Computed values

formula, symmetry, case, functional, result, experiment
CS14, R-3m, at 4.5 GPa, r2SCAN+D3(BJ), length of lattice vector a 9.994 Å; lattice parameter c 10.83 Å; ρ_calc 2.450 g/cc; avg. NN distance rNN 1.946 Å; shortest C–X distance (X in the first shell) 1.550 Å; maximum first-shell C–neighbour separation r_max 1.550 Å, "CS14 (R-3m) at ambient pressure: a = 10.668, c = 11.551 Å (diffraction)"
TiCo2IrSi5, P3m1, -0.5% biaxial strain in the (0001) plane, r²SCAN, length of lattice vector a 3.847 Å; lattice parameter c 9.757 Å; ρ_calc 6.616 g/cc; avg. NN distance rNN 2.330 Å; shortest Ti–X distance (X in the first shell) 2.376 Å; maximum first-shell Ti–neighbour separation r_max 2.733 Å, -
AgNCO, "Cmcm, no. 63", -, r2SCAN+rVV10, length of lattice vector a 3.564 Å; b 10.99 Å; lattice parameter c 5.843 Å; ρ_calc 4.352 g/cc; avg. NN distance rNN 1.435 Å, "a = 3.88, b = 10.752, c = 5.804 Å (crystal structure redetermination, on the paper's own axes), density = 4.107 g/cm³ (orthorhombic, single crystal, X-ray density, X-ray diffraction)"
Pt4Cu3Al, "I4/mmm, no. 139", "biaxial ε∥ = -2%, (001) plane", r²SCAN, length of lattice vector a 3.904 Å; lattice parameter c 14.19 Å; ρ_calc 15.33 g/cc; avg. NN distance rNN 2.626 Å; shortest Cu–X distance (X in the first shell) 2.620 Å; maximum first-shell Cu–neighbour separation r_max 2.760 Å, -
Pt3CuSi6, "R-3m, no. 166", -, r²SCAN, length of lattice vector a 3.941 Å; lattice parameter c 35.14 Å; ρ_calc 8.616 g/cc; avg. NN distance rNN 2.463 Å, -
rock salt tantalum carbide, -, -, r²SCAN, length of lattice vector a 4.462 Å; ρ_calc 14.43 g/cc; avg. NN distance rNN 2.231 Å, "a = 4.456 Å, density = 14.5 g/cm³ (cubic, 293 K)"
kesterite Cu2ZnSnSe4, I-4, -, r²SCAN, length of lattice vector a 5.700 Å; lattice parameter c 11.39 Å; ρ_calc 5.630 g/cc; avg. NN distance rNN 2.441 Å; shortest Sn–X distance (X in the first shell) 2.584 Å; maximum first-shell Sn–neighbour separation r_max 2.584 Å, "a = 5.68 Å (kesterite), density = 5.68 g/cm³ (tetragonal)"
Zr2Se3Te, C2/m, +1% uniaxial strain along [010], HSE06+D3, length of lattice vector a 14.58 Å; b 3.873 Å; lattice parameter c 13.20 Å; ρ_calc 5.473 g/cc; avg. NN distance rNN 2.703 Å; shortest Te–X distance (X in the first shell) 2.892 Å, -